orthorhombic Hf1 O6 Sr2 Ti1 (Amm2), (001)-plane biaxial strain: -1.6% by PBEsol → cell volume per atom 13 A^3/atom
rhombohedral Cd1 Cl2 (R3̄m), (0001)-plane biaxial strain: +4.5% by PBE+D4 → cell volume per atom 26 A^3/atom; vs lab value: unstrained Cd1 Cl2 (R-3m): volume = 24.94 Å³/atom (diffraction)